{"compound": "LuTiN2", "space_group": "P4/nmm", "method": "r2SCAN+rVV10", "width of the hyperbolic energy window [eV]": 0.25, "metric chroma (C*)": 8, "lightness in CIE L*a*b* colour space": 57, "a* value": 8, "CIE 1976 colour parameter b*": 1, "smallest principal value of ħω_p [eV]": 1.66}
{"compound": "strontium chromate", "space_group": "I41/a", "system": "(123) surface, no spin", "method": "DFT (r2SCAN)", "IP [eV]": 7.5}
{"compound": "zinc nitride", "space_group": "C2/m", "method": "hybrid DFT (HSE06)", "heat of formation [eV per atom]": 0.1, "experiment": "Zn3N2 (Ia-3): formation enthalpy = -43.5 kJ/mol (powder, high-temperature oxide melt drop solution calorimetry)"}
{"compound": "Nb3B2", "space_group": "P4/mbm", "method": "anisotropic Eliashberg theory in r2SCAN", "r2SCAN superconducting critical temperature from the anisotropic Eliashberg equations with any spin–orbit coupling (SOC) correction applied [K]": 0.0}
{"compound": "K4MgP14", "space_group": "P1", "system": "no spin", "method": "DFT (r2SCAN)", "calculated min. direct gap [eV]": 2.24}
{"compound": "GST124", "space_group": "R3m", "method": "r2SCAN+rVV10", "atomic volume [A^3/atom]": 31}
{"compound": "Fe5B6", "space_group": "Cmmm", "method": "DFT (r2SCAN)", "density ρ [g/cm³]": 6.60, "E_compound − E_competing phases [meV atom⁻¹]": 54, "atomisation energy per atom [eV per atom]": 5.68, "density of states at the Fermi level [per eV per atom]": 0.47}
{"compound": "ScMg3B8", "space_group": "Fmmm", "method": "DFT (r2SCAN)", "bulk modulus K [GPa]": 164}